{"compound": "CuBr2", "space_group": "C2/m", "system": "biaxially strained by -0.8% in the (001) plane", "method": "PBE+D3(BJ)", "lattice parameter a [angstrom]": 7.104, "unit-cell parameter b [angstrom]": 3.452, "unit-cell parameter c [angstrom]": 6.759, "experiment": "CuBr2 (C2/m): a = 7.21, b = 3.47, c = 7.05 Å (on the paper's own axes)"}
{"compound": "Ruddlesden-Popper Sr2MnO4", "system": "neutral Sr vacancy, 28-atom simulation cell", "method": "r2SCAN meta-GGA", "computed largest eigenvalue gap in the neighborhood of the Fermi level [eV]": 0.780, "computed HOMO-LUMO energy gap ΔEHL [eV]": 0.000}
{"compound": "Pt3PdSi2", "space_group": "C222", "system": "Pd-site Ag, 1 out of 4", "method": "DFT (PBE)", "substitution energy [eV]": 1.57}
{"compound": "PdNiSi2", "space_group": "P21/m", "system": "(010) surface, 5.1 Å film", "method": "DFT (PBE)", "DOS near EF (about ±0.2 eV) [states/eV per atom]": 0.374}
{"compound": "Ag5Cu2Al5", "space_group": "P3m1", "system": "Ag-site Pb (next to 6 Ag and 6 Al), x_Pb = 20%", "method": "DFT-LDA", "DOS near EF (about ±0.4 eV) [states/eV per atom]": 0.373}
{"compound": "TiGeSi", "system": "(001) film, ~9 Å thick, indexed on the ordered crystal's axes", "method": "BLYP", "work function φ [eV]": 3.51}
{"compound": "B2CTe", "system": "sheet", "method": "DFT (PBEsol)", "remark": "doubtful", "work function φ [eV]": 3.07}
{"compound": "stishovite (SiO2)", "space_group": "P42/mnm", "system": "neutral O vacancy, 24-site supercell, μ_O at the O-rich limit", "method": "DFT (PBE)", "energy of formation [eV]": 6.22}
{"compound": "wurtzite InN", "space_group": "P63mc", "system": "(11-20) surface, 7.1 Å film", "method": "PET-MAD-S 1.6 (machine-learned potential)", "γ_surf [J/m^2]": 1.47}
{"compound": "SnGeSi2C4", "space_group": "Pm", "system": "neutral C vacancy (next to 1 Ge, 1 Si and 2 Sn), pure-element reservoirs, 32-atom supercell", "method": "DFT (PBEsol)", "energy of formation [eV]": 0.98}
{"compound": "ThRu3B2", "space_group": "P6/mmm", "method": "r2SCAN+D3(BJ)-ATM", "DOS near EF (about ±0.4 eV) [states/eV per atom]": 0.641}
{"compound": "NbMo2", "space_group": "P-3m1", "method": "DFT (PBEsol)", "elastic stiffness constant C33 [GPa]": 341.3, "elastic stiffness constant C44 [GPa]": 124.7, "Poisson's ratio from the Hill-averaged bulk and shear moduli": 0.316}
{"compound": "CdCl2", "space_group": "R-3m", "system": "sheet, 2L", "method": "HSE06@PBE", "electron affinity [eV]": 3.93}
{"compound": "corundum-type In2O3", "space_group": "R-3c", "system": "(0001) surface, 7.4 Å film", "method": "PBE0@PBE", "VBM depth below vacuum [eV]": 8.15, "experiment": "In2O3 (Ia-3): ionisation energy = 8.15 eV"}
{"compound": "Zr2CN", "space_group": "P4/mmm", "system": "(110) surface, 6.9 Å film", "method": "DFT-LDA", "DOS near EF (about ±0.2 eV) [states/eV per atom]": 0.268}
{"compound": "(0 0 1)-oriented MoSi surface", "space_group": "P213", "system": "7.3 Å thick", "method": "DFT (PBEsol)", "DOS near EF (about ±0.2 eV) [states/eV per atom]": 0.755}
{"compound": "MgSiO3", "space_group": "Imm2", "system": "Si-site Al (site 1 of 2), x_Al = 16.7%", "method": "MS2", "largest atomic spin magnetic moment [Bohr magnetons]": 0.105}
{"compound": "Zn6S4SeTe", "space_group": "P3m1", "system": "Zn-site Al (site 5 of 6), x_Al = 16.7%", "method": "AM05", "remark": "doubtful", "net μ_spin per cell [Bohr magnetons]": 0.229, "largest atomic spin magnetic moment [Bohr magnetons]": 0.032}
{"compound": "Si3Ge2Sn", "space_group": "P3m1", "method": "DFT (PBE)", "elastic stiffness constant C44 [GPa]": 40.85}
{"compound": "CsCaBr3", "space_group": "P63/mmc", "system": "neutral Br vacancy, 30-atom simulation cell", "method": "DFT (PBEsol)", "net μ_spin per cell [Bohr magnetons]": 1, "largest atomic spin magnetic moment [Bohr magnetons]": 0.069}
{"compound": "β-GaSe", "system": "Ga-site C, 1 out of 16", "method": "SevenNet-0 (machine-learned potential)", "remark": "doubtful: it includes the strain energy of another functional's geometry", "substitution energy [eV]": 4.23}
{"compound": "ordered W0.5Mo0.5S2", "space_group": "Cm", "method": "PET-OMAD-S+D3(BJ) (machine-learned potential)", "V/N [A^3/atom]": 16.3}
{"compound": "Bi2Te3", "space_group": "R-3m", "system": "sheet, 3 layers", "method": "HSE06@PBE", "VBM depth below vacuum [eV]": 4.99, "experiment": "Bi2Te3 (R-3m): ionisation energy = 5.3 eV (photoemission threshold)"}
{"compound": "Ba3SrF4I4", "system": "sheet", "method": "PBE0@PBE", "remark": "doubtful", "VBM depth below vacuum [eV]": 7.87}
{"compound": "(0 1 0)-oriented GaAl3PAs3 surface", "space_group": "Cm", "system": "4.0 Å thick", "method": "HSE06@PBE", "computed lowest direct band-gap energy E_dir [eV]": 2.758}
{"compound": "(1 1 0)-oriented rutile GeO2 surface", "system": "12.7 Å thick", "method": "DFT (PBE)", "mean distance to the closest neighbouring atom [angstrom]": 1.865, "separation of the film's two opposite outermost atomic planes [angstrom]": 12.15, "closest atom–atom distance [angstrom]": 1.814}
{"compound": "MgO", "space_group": "Fm-3m", "system": "Mg-site Bi, 1 out of 16", "method": "DFT-LDA", "remark": "doubtful", "net μ_spin per cell [Bohr magnetons]": 0.483, "largest atomic spin magnetic moment [Bohr magnetons]": 0.131}
{"compound": "Ti3Ta3Ru4Cu2", "space_group": "P-3m1", "system": "(10-10) surface, 3.8 Å film", "method": "DFT (PBE)", "mean distance to the closest neighbouring atom [angstrom]": 2.474, "separation of the film's two opposite outermost atomic planes [angstrom]": 2.465, "closest atom–atom distance [angstrom]": 2.313}
{"compound": "BiSbSeTe2", "space_group": "C2/m", "system": "sheet, 2 layers", "method": "HSE06@PBE", "electron affinity [eV]": 4.30}
{"compound": "C49 HfGe2", "system": "neutral Hf vacancy, 30-atom simulation cell", "method": "DFT (PBEsol)", "mean radial shift ⟨Δr⟩ of the defect's first neighbours (negative if inward) [angstrom]": -0.106, "maximum host-atom displacement [angstrom]": 0.198}
{"compound": "Ge3N4", "space_group": "I-43d", "system": "neutral F in an interstitial position, 28-atom simulation cell", "method": "DFT (PBEsol)", "computed largest eigenvalue gap in the neighborhood of the Fermi level [eV]": 1.654, "computed HOMO-LUMO energy gap ΔEHL [eV]": 0.000}
{"compound": "Sn2GeSe6", "space_group": "C2/m", "system": "sheet, 3 layers", "method": "PBE+D3(BJ)", "cleavage energy Ecl [J/m^2]": 0.38}